cubic perovskite AlLaO3 (-0.5% biaxial strain parallel to (001)) was studied in PBE+D3(BJ), where its volume equals 11 Å³ per atom. Experiment gives unstrained AlLaO3 (Pm-3m) a volume of 11.11 Å³/atom (diffraction).
Within GGA-PBEsol, Li3NbS4 [P-43m] (+1.5% biaxial strain parallel to (001)) is found to have a volume of 28 Å³ per atom.
Within PET-OMat-S (machine-learned potential), Ir4ScY [F-43m] (remark: without LO-TO splitting) is found to have a highest zone-center phonon of 233 cm⁻¹.
Within GFN1-xTB (tight binding), WMoS2Se2 [P-6m2] (-1% biaxial strain in the (0001) plane) (remark: doubtful: it relaxed to a cell whose proportions differ from the given one's by over 8%) is found to have an energy relative to the unstrained cell of 2.277 meV/atom and a mean in-plane stress, positive in tension of -2.029 GPa.
Within MACE-MPA-0 (machine-learned potential), CoGeTe2 [C2/m] is found to have a formation energy of 0.0 eV per atom.
Within GGA-PBEsol, SnGeSi2O8 [P1] (-2.4% biaxial strain in the (001) plane) is found to have a volume of 15 Å³ per atom.
Within SCAN, 4H-CSi [P6_3mc] is found to have a volume of 10 Å³ per atom. When CSi (24-layer polytype, R3m) is measured, the volume is 10.37 Å³/atom (diffraction).
Within PET-OMAD-S (machine-learned potential), NiRuSi4 [R-3m] (under 2.5 GPa) is found to have a volume of 14 Å³ per atom.